Compound  Space group  Case  Functional  Result  measured
rock-salt PbTe  Fm-3m  Hg substituting for Pb, 1 in 16  SevenNet-0 (machine-learned potential)  ΔE_sub 0.90 eV  -
tetragonal zirconia(100)  P4_2/nmc, #137  7.1 Å film  DFT-PBEsol  VBM depth below vacuum 5.86 eV  -
tetragonal lanthanum manganese germanide LaMn2Ge2(101)  I4/mmm, #139  11.4 Å film  DFT-PBE  density of electronic states g(E) within roughly 0.2 eV on either side of the Fermi level 0.771 states/eV per atom; near-E_F spin polarization -24.03 %; maximum site-projected spin moment 3.114 Bohr magnetons  -
ThTc2Si2  I4/mmm  Ga substituting for Si, under +1.6% of biaxial strain in the (001) plane (on the ordered crystal's own axes), 1 in 10  DFT-PBEsol  a 4.259 Å; lattice parameter c 9.671 Å; mean distance between the dopant and its 5 nearest neighbours 2.510 Å; change in cell volume per atom 0.381 %  -
rhombohedral B2CSe  R3m, #160  2D form, 1 layer  rev-vdW-DF2  conduction-band effective mass 0.45 mₑ  -
trigonal TiSiC2(11-20)  P3m1, #156  4.9 Å film  DFT-PBE  VBM depth below vacuum 4.20 eV  -
Ge2SiC3  Cm  (010) surface, 4.8 Å film  DFT-PBE  average nearest-neighbour interatomic distance 1.707 Å; geometric slab thickness excluding atomic radii 3.881 Å; closest atom–atom distance 1.320 Å  -
monoclinic SnGe4Te5  Cm, #8  -  vdW-DF  theoretical largest energy gap near the Fermi level 0.714 eV; theoretical energy gap between occupied and unoccupied states 0.714 eV  -
α-LiAlO2  R-3m  neutral Al-on-Li antisite, 64-atom cell  DFT-PBE  theoretical largest energy gap near the Fermi level 4.752 eV; theoretical energy gap between occupied and unoccupied states 1.858 eV  -
gallium selenide  -  2D form  DFT (LDA)  CBM depth below vacuum 4.01 eV  -
Ti2O3  R-3c  (0001) surface, 9.2 Å film  DFT-r2SCAN  surface energy σ 1.84 J/m²  -
tetragonal lanthanum manganese silicide LaMn2Si2  I4/mmm, #139  -  DFT-PBE  density of electronic states g(E) within roughly 0.2 eV on either side of the Fermi level 0.616 states/eV per atom; near-E_F spin polarization -14.23 %; maximum site-projected spin moment 1.936 Bohr magnetons  ordered moment = 2.74 μB (for Mn, 4.2 K, neutron powder diffraction)